Within r²SCAN+rVV10, Rb3CmP2S8 (space group P2_1) is found to have a volume of 26.4 Å³/atom.
Within r2SCAN meta-GGA, InTaO4 (space group Cmmm) is found to have a volume of 12.3 Å³/atom. Measurements on InTaO4 (P2/c) find a volume of 11.98 Å³/atom (diffraction).
Within r2SCAN meta-GGA, HfZr2Pt2 (space group P4/mbm) is found to have a volume of 19.7 Å³/atom.
Within r2SCAN meta-GGA, Mn3Ir4Al (space group Pmmm) is found to have a volume of 13.8 Å³/atom.
Within r²SCAN+rVV10, C16H20Cl2N4O4 (space group C2) is found to have a volume of 9.6 Å³/atom. As measured, it has a volume of 9.96 Å³/atom (180 K, diffraction).
Hf2ZrPt (space group P4/mmm) was studied in r2SCAN meta-GGA, where its volume equals 20.2 Å³/atom.
PrRhGe3 (space group I4mm) was studied in r2SCAN meta-GGA, where its volume equals 19.6 Å³/atom.
NbSbTe4 (space group Cmc2_1) was studied in r²SCAN+rVV10, where its volume equals 30.0 Å³/atom.
BaPtBi (space group C2/m) was studied in r²SCAN+rVV10, where its volume equals 30.8 Å³/atom.
Within r2SCAN meta-GGA, ZrTaW4 (space group F-43m) is found to have a volume of 17.9 Å³/atom.
NaCaVCl6 (space group P-31c) was studied in r²SCAN+U+rVV10, where its volume equals 24.5 Å³/atom.
ordered Ni2Ge0.5Si0.5 (space group Pnma) was studied in r2SCAN meta-GGA, where its volume equals 11.5 Å³/atom.
Within r²SCAN+rVV10, C34H28O2 (space group P-1) is found to have a volume of 9.2 Å³/atom.
Within r²SCAN+rVV10, C20H34N2NiO4P2S4 (space group P-1) is found to have a volume of 10.0 Å³/atom.
KCaRhH6 (space group F-43m) was studied in r2SCAN meta-GGA, where its volume equals 11.8 Å³/atom.
Within r2SCAN meta-GGA, CaPt2Al (space group Pmmn) is found to have a volume of 20.2 Å³/atom.